First-principles data

formula	space group	case	method	remark	result	lab value
orthorhombic Mn3Pb (100)	Cmcm	-	DFT (r2SCAN)	-	surface energy 0.83 J m⁻²	-
Ni2IrO4	Immm	-	r2SCAN+U	not an altermagnet	spin polarisation of the current along its most favourable direction 0.00 %; maximal altermagnetic spin-splitting energy 0.00 eV; average AM spin splitting 0.000 eV	-
VFe2B4	Immm	(010) surface	DFT (r2SCAN)	-	work function φ 4.24 eV	-
monoclinic Rb2K2ZrPo4	P21/c	-	DFT (r2SCAN)	-	heat of formation -1.05 eV atom⁻¹	-
half-Heusler MnNiSb	F-43m	-	DFT (r2SCAN)	-	total magnetic moment per atom 1.35 μB/atom	saturation moment per atom = 1.317 μB (half-Heusler, MgAgAs-type C1b, single crystal, 2 K, SQUID-VSM magnetometry)
trigonal CuSnP	P-3m1	-	r2SCAN+rVV10	-	average volume per atom 18.2 A^3/atom	-
orthorhombic BaGe2NbN5	P212121	-	DFT (r2SCAN)	-	total magnetic moment per atom 0.00 μB/atom	-
Hg4Te3S	P-43m	-	r2SCAN+rVV10	-	heat of formation -0.15 eV atom⁻¹	-
pyrope garnet Mg3Al2Si3O12	-	-	DFT (r2SCAN)	-	total magnetic moment per atom 0.00 μB/atom	-
hexagonal calcium sulphate	P-6	compare: structure	PBEsol against the same structure relaxed again	-	PBEsol energy above the lower-energy polymorph reported for this attempt 466 meV per atom	-
ZnAl2SnO5	I4mm	-	r2SCAN+rVV10	-	total magnetic moment per atom 0.00 μB/atom	-
tetragonal Fe5B2P	I4/mcm	-	r2SCAN with spin-orbit coupling in second variation	-	orbital moment mL of the most magnetic atom calculated with r²SCAN 0.041 μ_B	-
tetragonal La2NbO4	I-4m2	-	DFT (r2SCAN)	-	average volume per atom 16.6 A^3/atom	-
tetragonal TaSn	P4/m	-	DFT (r2SCAN)	-	ρ_calc 12.46 g/cm^3; energy relative to competing phases 269 meV per atom; cohesive energy 5.40 eV atom⁻¹; density of states at the Fermi level 0.45 per eV per atom	-
FeRu3Os2Al4	P4/mmm	-	DFT (r2SCAN)	-	modulus of rigidity 128 GPa; elastic modulus (E) 327 GPa	-
Ga3Te2	C2/m	-	r2SCAN+rVV10	-	heat of formation -0.16 eV atom⁻¹	-
Nb5B2N2	Cmmm	(111) surface	DFT (r2SCAN)	-	work function φ 3.57 eV	-
orthorhombic Nb4WMo2Bi (101)	Pmmm	-	DFT (r2SCAN)	-	surface energy 2.23 J m⁻²	-
C15 TaV2	-	-	DFT (r2SCAN)	-	modulus of rigidity 32 GPa; elastic modulus (E) 91 GPa	shear modulus = 47.8 GPa (10 K, resonant ultrasound spectroscopy); TaV2 (alloy, Im-3m): Young's modulus = 143.8 GPa (295 K, resonant ultrasound spectroscopy)
hexagonal Zr3O (0001)	P6322	-	DFT (r2SCAN)	-	surface energy 1.86 J m⁻²	-
InF3	R-3c	no spin	r2SCAN+U	-	ρ_calc 4.82 g/cm^3	InF3 (hexagonal, R-3c): density = 4.39 g/cm³ (298 K)
SrAcFeReO6	P4/mmm	-	r2SCAN+U	-	ρ_calc 8.50 g/cm^3; energy relative to competing phases 71 meV per atom	-
rhombohedral YMg3AsP2	R3m	-	r2SCAN+rVV10	-	ρ_calc 3.38 g/cm^3; energy relative to competing phases 56 meV per atom; cohesive energy 3.90 eV atom⁻¹	-
orthorhombic nickel tantalate	Pnnm	-	r2SCAN+U	-	ρ_calc 8.36 g/cm^3	-
monoclinic VCrB2	P21/m	-	DFT (r2SCAN)	-	average volume per atom 8.6 A^3/atom	-
Sc4ZrN2	R-3m	-	DFT (r2SCAN)	-	ρ_calc 4.07 g/cm^3; energy relative to competing phases 75 meV per atom; cohesive energy 5.67 eV atom⁻¹; density of states at the Fermi level 0.44 per eV per atom	-
orthorhombic SrCuZnF7	Imma	-	DFT (r2SCAN)	-	calculated energy gap 1.06 eV	-
CuRh(SO4)2	C2/m	(112) surface	DFT (r2SCAN)	-	surface energy 0.43 J m⁻²	-
cubic Lu2Pd3S6	Im-3m	-	rev-vdW-DF2	-	average volume per atom 25.8 A^3/atom	-
orthorhombic dihafnium nitride	Pnnm	-	DFT (r2SCAN)	-	total magnetic moment per atom 0.00 μB/atom	-
orthorhombic Bi2RuO5	Immm	-	r2SCAN+rVV10	-	average volume per atom 13.5 A^3/atom	-
IrIn2	Fm-3m	-	DFT (r2SCAN)	-	modulus of rigidity 35 GPa; elastic modulus (E) 96 GPa	-